Calculated properties

formula & space group & case & experimental value & functional & remark & result \\
\hline
C15 Al₂Sc & - & - & - & DFT (PBEsol) & without LO-TO splitting & ω_max(Γ) 475 cm⁻¹ \\
monoclinic MoSSe & Cm & at 2 GPa & MoSSe (P3m1): optical gap = 1.68 eV (film, 1 layer, photoluminescence) & HSE06@PBE & - & computed energy band gap 1.01 eV \\
tetragonal WSnO₅ & I4mm & - & - & r2SCAN meta-GGA & - & computed energy band gap 2.53 eV \\
Al2Rh & P4/mmm & - & - & DFT (PBE) & - & density of states N(E) averaged over approximately EF ± 0.2 eV 0.423 states/eV per atom; avg. Fermi velocity vF 7.203 10⁵ m/s \\